Formula; Symmetry; Case; Functional; Result; expt.
cubic rhenium trioxide; -; +1.5% uniaxial strain along [111]; r2SCAN+D3(BJ)-ATM; "density of states within about 0.2 eV of the Fermi level 0.216 states/eV per atom; mean Fermi velocity 8.849 10⁵ m/s; Drude plasma energy (mean over directions) 5.851 eV; Drude plasma energy (in the basal plane) 5.817 eV; Drude plasma energy (along c) 5.919 eV; resistivity times mean free path, ρλ (mean over directions) 13.01 10⁻¹⁶ Ω m²"; ReO3 (Pm-3m): plasma energy 5.5 eV (by Drude analysis of optical data, on a bulk sample)
InGa5AlAs7; R3m; -; GFN1-xTB (tight binding); volume 23.7 Å³ per atom; -